Computed values

When FeSi-type RuGe (uniaxial [111] strain of +2%) is calculated with PBEsol (remark: doubtful: the gap is so narrow that the bands may be crossed or inverted), the calculated band gap E_g is 0.10 eV. When unstrained RuGe (B20 cubic, P213) is measured, the band gap is 0.15 eV (ceramic, electrical resistivity).

When cubic antiperovskite Sr3GeO is calculated with LDA (remark: doubtful), the softest optical mode frequency at q = 0 (negative if unstable) is 67.16 cm-1.

When orthorhombic BaAg2SnTe4 in I222 is calculated with HSE06 (remark: without LO-TO splitting), the ω_max(Γ) is 191 cm-1.

When tetragonal Sr2GaO4 in I4/mmm is calculated with HSE12s (remark: without LO-TO splitting), the ω_max(Γ) is 607 cm-1.

We ran revTPSS on AuSiP2 in P-4m2 and found that its E_form is 0.00 eV/atom.

We ran r2SCAN+rVV10 on ZrSnSe2Te2 in P2/m and found that its mass per unit volume is 5.812 g cm⁻³, its ⟨d_NN⟩ is 2.786 Å, its a is 6.550 Å, its lattice parameter b is 3.872 Å, its unit-cell parameter c is 7.036 Å and its β (conventional cell) is 94.13 degrees.

When tetragonal MgNi2AuN in P4/mmm is calculated with r2SCAN+rVV10, the volume is 11.9 Å^3/atom.

We ran optB88-vdW on monoclinic RhClI2 in C2/m and found that its volume is 30.9 Å^3/atom.

When Ba2Pt2SnSbGe4 in Amm2 is calculated with optB86b-vdW, the DOS near E_F (about ±0.2 eV) is 0.361 states/eV per atom.

We ran mBEEF on cubic Cu3Si in Pm-3m and found that its DOS near E_F (about ±0.2 eV) is 0.273 states/eV per atom and its Fermi-surface average of v_F is 10.22 10⁵ m/s.

When cubic NbPtGa in F-43m is calculated with PET-OMAD-S (machine-learned potential), the E_form is -0.57 eV/atom.

We ran evGW@r2SCAN on monoclinic SrMg3SnN4 in Cm (ε_biax = +0.75% in the (001) plane) and found that its calculated direct gap E_g,dir is 2.561 eV.

When In2SnBi2 in C2/m (+0.5% biaxial strain in the (100) plane) is calculated with r2SCAN (remark: doubtful), the DOS near E_F (about ±0.2 eV) is 0.403 states/eV per atom.

When tetragonal W2P in I4/mcm is calculated with TM, the volume is 14.0 Å^3/atom.

We ran MACE-MPA-0 (machine-learned potential) on TaNbV2C2 in P3m1 and found that its E_form is -0.51 eV/atom.

We ran HSE06 on MnP-type WP ((010) biaxial strain, ε_∥ = +2%, ε_⊥ = 0) and found that its calculated band gap E_g is 0.00 eV. Experiment gives unstrained WP (B31, Pnma) a band gap of 0 eV (a metal, no gap).